In2TeSe in R3m, sheet, 3 layers by MACE-MPA-0+D3(BJ) (machine-learned potential) => cleavage energy 0.31 J/m²
Zr2TaRuO8 in Imm2 by GGA-PBEsol => density 6.865 g/cm³, mean distance to the nearest neighbour 2.012 Å, lattice constant a 6.757 Å, lattice constant b 6.771 Å, lattice constant c 6.265 Å, mean distance from Ru to its 6 nearest neighbours 2.042 Å
orthorhombic ordered In0.75Ga0.25Sb0.5P0.5 in Cmm2 by PBEsol+D3(BJ)+SOC (remark: doubtful: it includes the strain energy of another functional's geometry) => energy of mixing from In3GaP4 and In3GaSb4 in the P-43m structure 51.75 meV/atom
Li2BaTa2O7 in I4/mmm, neutral Ta interstitial, 24-atom cell, from the pure elements by GGA-PBEsol => formation energy 2.33 eV
rhombohedral NaBiS2 in R-3m, (11-20)-oriented surface, 8.0 Å film by WC => ionization potential 4.77 eV
tetragonal CoAgAl2 in P4/mmm, Pb_Al center, 1 in 16 by GGA-PBEsol => density of states within about 0.4 eV of the Fermi level 0.384 states/eV per atom, spin polarisation near the Fermi level -3.45 %, net spin moment of the cell 4.409 μB, largest spin moment on one atom 0.587 μB
black As by r2SCAN+D3(BJ) => lattice constant a 3.649 Å, lattice constant b 11.08 Å, lattice constant c 4.617 Å, density 5.331 g/cm³, mean distance to the nearest neighbour 2.472 Å, mean spacing of the layers 5.541 Å [measured: a = 3.64, b = 11.09, c = 4.46 Å (orthorhombic black-phosphorus type, X-ray diffraction, on the paper's own axes), density = 5.577 g/cm³ (arsenolamprite (orthorhombic, black phosphorus type), calculated from X-ray cell, natural mineral)]
monoclinic MgMo4Al in C2/m, neutral Mo_Mg center, 36-atom cell, from the pure elements by GGA-PBEsol => formation energy -0.69 eV